Calculated properties

compound & symmetry & case & functional & remark & result & experiment \\
\hline
Mg2ZnNiO4 & Pm, No. 6 & - & rigid-ion Morse (force field) & - & mean atomic volume 12 Å³/atom & - \\
NbCo6Al5 & Cmmm, No. 65 & (010) slab, 18.3 Å film & DFT (r2SCAN) & doubtful: it includes the strain energy of another functional's geometry & surface energy γ 2.2 J/m² & - \\
MgWPt2 & P4/mmm, No. 123 & - & DFT (r2SCAN) & - & N(E) within ~0.4 eV of EF 0.470 states/eV per atom & - \\
BaMgO2 & Pnma & (001) surface, 18.0 Å film & DFT (r2SCAN) & - & surface energy γ 0.9 J/m² & - \\
Pt2Pd2Sn & C2/m, No. 12 & - & DFT (PBEsol) & - & N(E) within ~0.2 eV of EF 0.602 states/eV per atom; shear modulus (VRH average) 41.41 GPa; modulus of elasticity (Hill average) 116.6 GPa; ν (Hill average) 0.408; vL (polycrystal) 4.175 km/s; speed of sound (shear waves, polycrystal) 1.645 km/s & - \\
Cs2Pt2NiSe4 & Fmmm, No. 69 & (110) slab, 5.7 Å film & DFT (PBEsol) & - & VBM depth below vacuum 3.8 eV & - \\
ZrSi3O8 & Cmmm, No. 65 & neutral oxygen-site vacancy (next to 3 Si), 24-atom cell & evGW0@r2SCAN & doubtful & computed maximum bandgap in the neighbourhood of the Fermi energy 3.161 eV & - \\
Nb2CN & Imm2, No. 44 & (100) slab, 4.5 Å film & DFT (PBEsol) & - & surface energy γ 3.1 J/m² & - \\
SrSn2Se3 & - & (010) thin film, about 11 Å thick (on the ordered crystal's own axes), with Te for the outermost Se & optB88-vdW & - & computed Eg^dir 1.006 eV & - \\
KLa2TaO6 & R3 & W substituting for Ta, 1 in 4 & DFT (PBEsol) & - & substitution energy 3.4 eV & - \\
Pd6Cu2Ge & P-62m, No. 189 & - & DFT (PBEsol) & - & ΔEf -0.2 eV/atom & - \\
Sr2IrCoSi2 & P-4m2, No. 115 & platinum replacing iridium, 1 in 4 & DFT-LDA & doubtful: it includes the strain energy of another functional's geometry & substitution energy -0.1 eV & - \\
ScCu3Ga2 & P63/mmc & (10-10) surface, 10.7 Å film & HISS & - & computed bandgap energy 0.0 eV & - \\
BaSr4Ca8 & C2/m, No. 12 & (110) slab, 15.5 Å film & HSE12 & doubtful: it includes the strain energy of another functional's geometry & surface energy γ 0.5 J/m² & - \\
SnPtS4 & P3m1 & neutral Sn interstitial, 24-atom cell & rev-vdW-DF2 & doubtful: the result may have an error that comes from the set-up or the analysis & greatest distance moved by any host atom 2.890 Å & - \\
Sc4BiSb2 & I-42d, No. 122 & neutral antimony-site vacancy, 28-atom cell, from the pure elements & PET-OMAD-S (machine-learned potential) & - & formation energy E_f 3.7 eV & - \\
Pd2TeSe6 & P-31m, No. 162 & (0001) slab, 4.8 Å film & MVS & - & E_vac − E_CBM 5.2 eV & - \\
Ca3Mg4Y2 & P-3m1 & (10-10) surface, 9.5 Å film & MS-B86bl & - & E_vac − EF 2.8 eV & - \\
KBa2BiO5 & Immm, No. 71 & nitrogen replacing oxygen (next to 1 Bi), 1 in 20 & DFT (r2SCAN) & - & total magnetization of the cell 1 μ_B; maximum atom-resolved spin moment 0.774 μ_B & - \\
La3Pd2Ag & R-3c, No. 167 & - & DFT (PBEsol) & - & computed bandgap energy 0.0 eV & - \\
BaCu & R-3m, No. 166 & (11-20) slab, 6.6 Å film & hybrid DFT (HSE06) & - & E_vac − EF 2.5 eV & BaCu (P63/mmc): work function = 2.5 eV \\
alpha-Mg2C3 & - & (100) slab, 10.5 Å film & TASK & - & E_vac − E_CBM 2.1 eV & - \\
SrAg4Ge2 & Cmmm, No. 65 & (100) slab, 6.6 Å film & DFT (r2SCAN) & - & N(E) within ~0.2 eV of EF 0.424 states/eV per atom & - \\
Hf2ZrTiS8 & P3m1, No. 156 & neutral sulfur-site vacancy (site 2 of 8), 36-atom cell & r2SCAN+D3(BJ) & doubtful: the moment doesn't fit the electron count, so bands are partly filled on this k-mesh & total magnetization of the cell 1.462 μ_B; maximum atom-resolved spin moment 0.195 μ_B & - \\
W3Se2 & I4/mmm & - & r2SCAN+rVV10 & - & unit cell dimension a 3.182 Å; unit-cell edge length c 17.74 Å; D_calc 13.12 g cm⁻³; average nearest-neighbor distance ⟨dNN⟩ 2.671 Å; mean Se–neighbor distance (4 nearest neighbors) 2.655 Å & - \\
AlBAs2 & R3m, No. 160 & (11-20) slab, 7.3 Å film & HISS & - & computed bandgap energy 1.7 eV & - \\
Mg2Cd3STe4 & Cm & (010) surface, 4.5 Å film & hybrid DFT (HSE06) & - & VBM depth below vacuum 6.2 eV & - \\
ZnCrAlS4 & Imma & neutral Cr-on-Al antisite, 28-atom cell & r2SCAN+rVV10 & - & total magnetization of the cell 15 μ_B; maximum atom-resolved spin moment 2.877 μ_B & - \\
PdTeI & P4_2/mmc, No. 131 & - & WC & doubtful & N(E) within ~0.4 eV of EF 0.401 states/eV per atom & - \\
Ca2MgNi2 & Immm, No. 71 & - & hybrid DFT (HSE06) & - & N(E) within ~0.2 eV of EF 0.371 states/eV per atom & - \\
AgCu6 & Immm & - & r2SCAN+SOC & - & N(E) within ~0.2 eV of EF 0.267 states/eV per atom & - \\
TaWMo4Al2 & R-3m, No. 166 & (11-20) slab, 11.1 Å film & hybrid DFT (HSE06) & - & computed bandgap energy 0.0 eV & - \\